Computed values

Al (P6/mmm) by MACE-MPA-0 (machine-learned potential) (remark: without LO-TO splitting) => highest optical phonon frequency at Γ 308 cm⁻¹
B2 CuPd (No. 221) by PET-OMAD-S (machine-learned potential) => K0 168 GPa
triclinic Mg₄Si₃GeN₈ (No. 1), +1.2% uniaxial strain along [010] by HSE06+BSE => refractive index n at 589 nm with electron-hole interaction 2.206
rhombohedral CuCa (No. 166) by PBEsol => mean atomic volume 25.7 Å³/atom
orthorhombic Pb₂Sn₂SSe₂Te (No. 25) by r2SCAN+SOC => mean atomic volume 29.9 Å³/atom
rhombohedral In₂Y₂BN₅ (No. 166) by PBEsol (remark: doubtful: the cell is unstable against strain in DFT) => elastic stiffness coefficient c11 176.2 GPa, elastic stiffness coefficient c12 270.9 GPa, elastic stiffness coefficient c13 115.9 GPa, elastic stiffness coefficient c33 298.4 GPa, elastic stiffness coefficient c44 73.86 GPa
Al3NPAs (Imm2) by HSE06 => computed minimum direct band gap 1.213 eV
tetragonal Pd₂V₃ (No. 139) by HSE12s => N(E) within ~0.2 eV of EF 0.630 states/eV per atom
orthorhombic NbTiSi₄C₆ (No. 25) by HSE06 => N(E) within ~0.4 eV of EF 0.146 states/eV per atom
tetragonal Ga₂NAs (No. 115), +4.5% shear strain between [110] and [001] by optPBE-vdW => computed band gap 0.00 eV
Sr4Zn (Pm-3m) by HSE06 => computed band gap 0.00 eV
orthorhombic In₂Ga₃As₄Sb (No. 44) by PET-OMat-S (machine-learned potential) => Debye characteristic temperature from elastic data 257.0 K
orthorhombic In₂B₂N₃As (No. 25) by PBEsol => N(E) within ~0.2 eV of EF 0.256 states/eV per atom
rhombohedral AgSbF₆ (No. 148), at 6 GPa by PET-MAD-S 1.6 (machine-learned potential) => mean atomic volume 13.0 Å³/atom [measured: AgSbF6 (Ia-3) at ambient pressure: volume 14.70 Å³/atom (diffraction)]
hexagonal NiHfP (No. 187) by PBEsol => ΔEf -1.17 eV per atom
orthorhombic PtNb₃N (No. 47) by MACE-MPA-0 (machine-learned potential) => mean atomic volume 14.9 Å³/atom
orthorhombic CuPdYLa (No. 38) by HSE06 => mean atomic volume 24.1 Å³/atom
hexagonal FeSi (No. 191) by PBEsol+DMFT => max. long-lived d moment (PM state) 0.851 Bohr magnetons, largest unscreened (instantaneous) d-shell local moment 1.828 Bohr magnetons, mass enhancement m*/m 2.271
tetragonal CuHf (No. 129) by HISS => N(E) within ~0.2 eV of EF 0.413 states/eV per atom, average band velocity magnitude at EF 5.266 10⁵ m/s, G_Hill 63.89 GPa, Young's modulus (Voigt–Reuss–Hill average) 164.7 GPa, elastic stiffness coefficient c11 201.4 GPa, elastic stiffness coefficient c12 81.17 GPa
orthorhombic Ca₃BaS₄ (No. 65), +1.5% shear strain between [001] and [100] by HSE06+BSE => refractive index n at 589 nm with electron-hole interaction 2.422
monoclinic SbNSe (No. 14) by HSE06+D3(BJ) (remark: doubtful: the cell isn't fully relaxed) => average electron effective mass 0.67 mₑ
monoclinic CoC₂N₂S₂ (No. 12), at 0.5 GPa by PBE0 (remark: doubtful: the run may have ended in a false, metastable or unconverged electronic or spin state) => maximum local spin moment 0.898 Bohr magnetons [measured: CoC2N2S2 (C2/m) at ambient pressure: ordered moment 3.018 μB (for Co, 1.5 K, powder neutron diffraction)]
monoclinic RuSc₅ (No. 12) by r²SCAN => N(E) within ~0.2 eV of EF 1.121 states/eV per atom
cubic Si (No. 206), +5.4% shear strain between [001] and [110] by MACE-MPA-0 (machine-learned potential) => E_strained − E_unstrained 8.678 meV per atom, shear stress 2.723 GPa